Calculated properties

Within evGW@r2SCAN, SnTeS₄ in P1̄ (under biaxial strain of +1% in the (100) plane, other dimensions fixed) is found to have a calculated band gap of 1.80 eV.
SrCF in C2/m (-4.5% biaxial strain in the (001) plane, other dimensions held) was studied in evGW0@r2SCAN, where its calculated band gap equals 6.43 eV.
Within HSE06+D3, RuO4 in C2/c (+1% biaxial strain in the (001) plane) is found to have a calculated band gap of 3.90 eV.
Within HSE06, Mg₂BeCd₃S₆ in P3m1 is found to have a calculated band gap of 2.63 eV.
Within v2-sregTM, Cs2UCl6 in P-3m1 is found to have a calculated band gap of 0.77 eV. Measurements on it find an optical gap of 3.17 eV (single crystal, UV absorption at 200-400 nm).
C4H4N8 in P21/c (at 1.5 GPa) was studied in optB88-vdW, where its calculated band gap equals 2.25 eV.
BaLi₄P₂ in R3̄m was studied in HSEsol, where its calculated band gap equals 1.28 eV.
LuNi₄Ga₂Al in R3̄m was studied in WC, where its calculated band gap equals 0.00 eV.